1. lithium strontium orthosilicate (I-42m): optB88-vdW atomic volume 11 Å³ per atom
2. AgRhS2 (R-3m): SOGGA orientationally averaged effective hole mass (harmonic average) 0.870 mₑ, shear modulus (VRH average) 24.39 GPa, isotropic Young's modulus in the Voigt–Reuss–Hill (VRH) scheme 68.00 GPa, c11 137.2 GPa, c12 64.40 GPa
3. K3AuI2 (I4/mmm): r²SCAN-L atomic volume 42 Å³ per atom
4. Pb4CdSTe4 (R-3m), -0.8% isotropic strain within the (0001) plane: DD-r²SCANH calculated energy band gap 0.8 eV
5. antiperovskite tetracobalt nitride, +2.4% isotropic strain within the (001) plane: SevenNet-l3i5 (machine-learned potential) atomic volume 11 Å³ per atom
6. TiRu3B (Pm-3m): DFT-HSE06 (remark: doubtful: it includes the strain energy of another functional's geometry) enthalpy of formation -0.5 eV atom⁻¹
7. TaNb2HfN4 (Pmm2): HSEsol+SOC near-Fermi-level density of states (DOS, window half-width ≈ 0.2 eV) 0.315 states/eV per atom
8. Ti4GaSnN2 (P-6m2): DFT-HSE06 near-Fermi-level density of states (DOS, window half-width ≈ 0.2 eV) 0.383 states/eV per atom
9. In3PSb2 (I-4m2): PET-MAD-S 1.6 (machine-learned potential) enthalpy of formation -0.2 eV atom⁻¹
10. RbKCd2Sb2 (P-3m1): DFT-PBEsol atomic volume 35 Å³ per atom
11. Cd5SSe3Te (Imm2): DFT-r2SCAN calculated density 5.431 g/cm3, average nearest-neighbor distance 2.650 Å, unit cell dimension a 4.372 Å, lattice constant b 4.373 Å, length of lattice vector c 30.66 Å, average distance from the Cd site to its 4 nearest neighbors 2.672 Å
12. TiTa3Si2 (Fmm2), +1% isotropic strain within the (001) plane: DFT-r2SCAN first-shell Ti bond distance (max.) 3.325 Å, strain component in the direction normal to (001) -0.595 %
13. V3Mo2Pd (P4/mmm): PBEsol+DMFT maximum dynamically screened moment of a d shell in the paramagnetic state 0.422 μB, instantaneous d-shell moment (maximum over sites) 1.929 μB, quasiparticle mass renormalisation 1.322
14. VRuPt2 (P4/mmm): BLYP near-Fermi-level density of states (DOS, window half-width ≈ 0.4 eV) 0.961 states/eV per atom, near-E_F spin polarization 27.74 %, largest on-site spin moment 0.557 μB
15. K2HfRuO6 (Fm-3m), constrained to the K2NbRuO6 lattice: DFT-r2SCAN near-Fermi-level density of states (DOS, window half-width ≈ 0.2 eV) 0.489 states/eV per atom
16. ZrNb5N6 (R32): DFT-r2SCAN ρ(300 K) 29 micro-ohm cm
17. Rb4IrO4 (C2/m): DFT-PBEsol atomic volume 21 Å³ per atom
18. Rb2CuAgZn2Se4 (C2/m), uniaxially strained by -2.4% along [100]: DFT-r2SCAN (remark: without LO-TO splitting) top zone-centre optical mode 312 cm^-1
19. Rh3PdPt2O6 (C2/m): DFT-r2SCAN calculated density 10.46 g/cm3, average nearest-neighbor distance 2.002 Å, unit cell dimension a 5.218 Å, lattice constant b 9.038 Å, length of lattice vector c 6.313 Å, lattice parameter β (conventional cell) 106.0 °
20. In5GaN6 (C222): DFT-HSE06 calculated energy band gap 0.8 eV
21. YMoC2 (P6_3/mmc): PET-MAD-S 1.6 (machine-learned potential) lowest Γ-point phonon frequency excluding acoustic modes (imaginary reported as negative) 123.9 cm^-1
22. L12 VNi3: SevenNet-l3i5 (machine-learned potential) atomic volume 11 Å³ per atom; vs measured: VNi3 (I4/mmm): volume 11.31 Å³/atom (diffraction)
23. TaNbN2 (Cmc21): PET-OMAD-S (machine-learned potential) enthalpy of formation -1.4 eV atom⁻¹
24. LaCN2F (P2_1/m): PET-MAD-S 1.6 (machine-learned potential) enthalpy of formation -1.9 eV atom⁻¹